CoGa2 (P4/mmm, #123) by r²SCAN -> enthalpy of formation -0.20 eV atom⁻¹
Tl3PmSe3 (P2_1/m, #11) by r2SCAN+rVV10 -> enthalpy of formation -1.08 eV atom⁻¹
As2Se3 (C2/m, #12) by r2SCAN+rVV10 -> enthalpy of formation -0.12 eV atom⁻¹ [experimental value: As2Se3 (P21/c): formation enthalpy -85.9 kJ/mol, or -0.178 eV per atom (at 298 K, by fluorine combustion calorimetry)]
2H-NbS2 (P6_3/mmc, #194) by r²SCAN -> enthalpy of formation -1.21 eV atom⁻¹ [experimental value: NbS2 (phase not stated): formation enthalpy -356 kJ/mol (298.15 K)]
MnGa2 (P-1, #2) by r²SCAN -> enthalpy of formation -0.10 eV atom⁻¹
fcc Pb by r²SCAN -> enthalpy of formation 0.00 eV atom⁻¹
AgInI4 (P2/c) by r2SCAN+rVV10 -> enthalpy of formation -0.46 eV atom⁻¹
KBaP (P-62m, #189) by r²SCAN -> enthalpy of formation -0.83 eV atom⁻¹
churchite-type YPO4·2H2O by HSE06+D3 -> enthalpy of formation -2.16 eV atom⁻¹
Ti6Fe5Rh (Cmmm) by r²SCAN -> enthalpy of formation -0.33 eV atom⁻¹
ThFe4Al8 (I4/mmm, #139) by r²SCAN -> enthalpy of formation -0.35 eV atom⁻¹
Zr3V3C (Fd-3m, #227) by r²SCAN -> enthalpy of formation -0.23 eV atom⁻¹
In2SiS3 (P-1) by HSE06 -> enthalpy of formation -0.54 eV atom⁻¹
ZrFe4As2 (Pnnm, #58) by r²SCAN -> enthalpy of formation -0.36 eV atom⁻¹
CaCo4(TeO3)4Cl2 (C2/c, #15) by r2SCAN+U+rVV10 -> enthalpy of formation -1.44 eV atom⁻¹
ZrNiH (Cmcm, #63) by r²SCAN -> enthalpy of formation -0.46 eV atom⁻¹